DFT results

According to PBE, Au4Ho (Pnma, orthorhombic) has a bulk modulus of 113 GPa.
At the r2SCAN+rVV10 level, HgAgI3 (Cc, monoclinic) shows a bulk modulus of 17 GPa.
Experimentally, Bi2Mg3 (P-3m1) has a bulk modulus of 37 GPa (trigonal CaAl2Si2-type, 300 K, equation of state fit to powder XRD). According to r2SCAN+rVV10, α-Bi2Mg3 (P-3m1, trigonal) has a bulk modulus of 42 GPa.
According to r2SCAN, ArTl2F6 (Fm-3m, cubic) has a bulk modulus of 81 GPa.
According to r2SCAN, Sr2Cu3Ga (P6/mmm) has a bulk modulus of 49 GPa.
According to r2SCAN, YNiSb2 (P4/nmm) has a bulk modulus of 80 GPa.
According to r2SCAN+rVV10, CaGaSn (P3m1) has a bulk modulus of 48 GPa.
According to r2SCAN, Ag2CsAs (P4/nmm, tetragonal) has a bulk modulus of 26 GPa.
According to r2SCAN+rVV10, GaCuLa (Pnma, orthorhombic) has a bulk modulus of 62 GPa.
According to r2SCAN, A15 HgZr3 has a bulk modulus of 110 GPa.
According to r2SCAN+rVV10, LiBF4 (R-3, rhombohedral) has a bulk modulus of 8 GPa.
At the PBE level, calcite-type CrBO3 shows a bulk modulus of 192 GPa.